monoclinic WMoS2Se2 [No. 8], two-dimensional structure, 1 layer / PBE+D3(BJ) / calculated electronic band gap: 1.54 eV [experimental value: WMoS2Se2 (alloy, P63/mmc): optical gap 1.74 eV (nanostructure, UV-Vis absorbance)]
K2NiF4-type Cs2CdCl4 / PBE0@PBE / calculated electronic band gap: 5.12 eV [experimental value: Cs2CdCl4 (Ruddlesden-Popper n=1, I4/mmm): optical gap 4.91 eV (nanostructure, 11 nm, diffuse reflectance UV-vis)]
ferroelectric LiTaO3 [R3c] / HSE06@PBE / calculated electronic band gap: 5.58 eV [experimental value: band gap 4.7 eV]
trigonal Pb2SnS2Se(11-20) [No. 156], 4.3 Å film / HSE06@PBE / calculated electronic band gap: 2.02 eV
cubic Cs2PbGeI6 [No. 225] / DFT (PBE) / calculated electronic band gap: 0.47 eV
In3PAsSb [Imm2], (100) surface, 6.5 Å film / HSE06 hybrid DFT / calculated electronic band gap: 0.75 eV
Heusler MnRh2Sn [Fm-3m], (110) surface, 6.6 Å film / r2SCAN meta-GGA / calculated electronic band gap: 0.00 eV
alpha-BeO / DFT (PBE) / calculated electronic band gap: 7.67 eV [experimental value: band gap 10.6 eV (wurtzite)]